Computed values

Calculations on Y substituting for Tb in TbLaCo4 (F-43m) (1 in 4) with r2SCAN yield a density of states within about 0.4 eV of the Fermi energy of 1.141 states/eV per atom, a spin polarization P close to the Fermi level of -64.52 %, a total spin magnetic moment of the cell of 33.17 μB and a highest spin moment of any atom of 5.839 μB.
Experimentally, MoP (P-6m2) has a = 3.22, c = 3.19 Å and a density of 7.5 g/cm³. With LDA, we obtain for MoP (P-6m2, no. 187) an a-axis length of 3.197 Å, a cell length c of 3.163 Å, a D_calc of 7.529 g/cm3, a mean distance to the closest neighbouring atom of 2.431 Å and a closest atom–atom distance of 2.431 Å.
Calculations on a (110) slab of Pb7S6Se (C2/m, no. 12) (film thickness 8.3 Å) with r2SCAN yield a mean distance to the closest neighbouring atom of 2.714 Å, a film thickness measured between the outermost atomic centers of 7.318 Å and a closest atom–atom distance of 2.628 Å.
With SevenNet-0 (machine-learned potential), we obtain for N2TaTi (P4/mmm, no. 123) an atomic volume of 10.3 Å³/atom.
Calculations on the (001) surface of orthorhombic NiGe (Pnma) (8.8 Å film) with PBEsol (remark: doubtful: it includes the strain energy of another functional's geometry) yield a γ_surf of 1.64 J/m2.
With r2SCAN+rVV10, we obtain for Nb2W2Se7Te (Cm) (remark: doubtful: it includes the strain energy of another functional's geometry) a ΔHf of -0.70 eV per atom.
When O3Sc2 (Ia-3) is measured, the formation enthalpy is -1908 kJ/mol. With MACE-MPA-0+D3(BJ) (machine-learned potential), we obtain for O3Sc2 (R-3c, no. 167) a ΔHf of -3.75 eV per atom.
With PBEsol, we obtain for the (110) surface of 3C-SiC (F-43m) (7.8 Å film, hydrogen-capped) a CBM depth below vacuum of 3.15 eV.
Calculations on a 2D sheet of ordered BiBr0.5ICl1.5 with MS2 (remark: doubtful) yield a CBM depth below vacuum of 4.20 eV.
With r2SCAN, we obtain for ordered Ge2.5Si0.5C (R3m, no. 160) a density of states within about 0.4 eV of the Fermi energy of 0.101 states/eV per atom.
With rev-vdW-DF2, we obtain for a sheet of alpha-PbO (P4/nmm) (2 layers) a cleaving energy of 0.29 J/m2.
With rSCAN, we obtain for Nb substituting for Ta (6-fold site) in TaMoN2 (P-6) (16.7% Nb) a density of states within about 0.4 eV of the Fermi energy of 0.498 states/eV per atom.
Calculations on a (100) slab of AuLi2NiO4 (I-4m2, no. 119) (film thickness 6.5 Å) with r2SCAN yield a density of states within about 0.2 eV of the Fermi energy of 0.305 states/eV per atom.
Calculations on a (11-20) slab of Sb2SnZn (R3m, no. 160) (film thickness 4.4 Å) with PBEsol yield a γ_surf of 0.44 J/m2.
Calculations on a Va_{Ge}⁰ center (site 3 of 5) in Ge5Si5Sn2 (Pm, no. 6) (24-atom cell, chemical potentials of the pure elements) with vdW-DF-C09 (remark: doubtful) yield a formation energy E_f of 2.20 eV.
With PBE, we obtain for a (100) slab of Co4Ir (C2/m, no. 12) (film thickness 3.6 Å) a net spin moment of 1.47 μB/atom.
With PET-MAD-S 1.6 (machine-learned potential), we obtain for N3OV4 (Pm-3m, no. 221) an atomic volume of 8.7 Å³/atom.
Calculations on AsS2Sb2 (C2/m, no. 12) with PBEsol yield a ΔHf of -0.19 eV per atom.
Calculations on ordered Sb2Se0.5Te2.5 (C2/m, no. 12) with PBEsol yield an atomic volume of 30.6 Å³/atom.
With PBE, we obtain for a (001) slab of ordered NiGe0.5Si0.5 (P2_1/m, no. 11) (film thickness 5.8 Å) a γ_surf of 1.31 J/m2.
Calculations on Cu2O6WZr (R-3, no. 148) with PBEsol yield a ΔHf of -1.94 eV per atom.
With r2SCAN, we obtain for GaLuO3 (R3c, no. 161) a calculated VBM–CBM gap of 4.21 eV.
Calculations on the (110) surface of TiTaRu2 (P4/mmm) (6.5 Å film) with r2SCAN+rVV10 yield an electron work function of 4.71 eV.
With SevenNet-0+D3(BJ) (machine-learned potential), we obtain for a sheet of MoSTe (P-3m1) (2 layers) a cleaving energy of 0.50 J/m2.
Calculations on a (100) slab of CrCuF4 (Cmmm, no. 65) (film thickness 10.1 Å) with PBEsol yield an electron work function of 5.60 eV.
In the lab, O4TaY (P2/c) shows an optical gap of 5.1 eV (at an unstated temperature, from absorption and luminescence, on a powder). Calculations on a Hf_{Ta} center in O4TaY (C2/m, no. 12) (doped with 25% hafnium) with r2SCAN yield a calculated largest eigenvalue gap in the neighborhood of the Fermi level of 3.877 eV and a calculated energy gap between occupied and unoccupied states of 0.477 eV.
Calculations on AlGaO3 (R32, no. 155) with PBEsol yield an a-axis length of 4.894 Å, a cell length c of 13.23 Å, a D_calc of 5.254 g/cm3, a mean distance to the closest neighbouring atom of 1.897 Å and an Al–neighbour distance averaged over the 6 closest atoms of 1.927 Å.
With revPBE, we obtain for a (100) slab of GeMgO3 (C2/m, no. 12) (film thickness 18.5 Å) a CBM depth below vacuum of 4.65 eV.
With MACE-MPA-0 (machine-learned potential), we obtain for a Fe_{Ga} center in zinc-blende AsGa (substitution level 1/16) a substitution energy of 1.48 eV.
Calculations on Al2N5Sc2Y (C2/m, no. 12) with PET-MAD-S 1.6+D3(BJ) (machine-learned potential) (remark: without LO-TO splitting) yield a highest Γ-point phonon frequency of 697 cm^-1.
With PBEsol, we obtain for a neutral N interstitial in ScN (I4/mmm) (under -3% of biaxial strain in the (001) plane, 32-atom cell) a calculated energy gap between occupied and unoccupied states of 0.000 eV.
Calculations on a (110) slab of gamma-AlTi (film thickness 10.0 Å) with LDA (VWN) yield a density of states within about 0.2 eV of the Fermi energy of 0.927 states/eV per atom.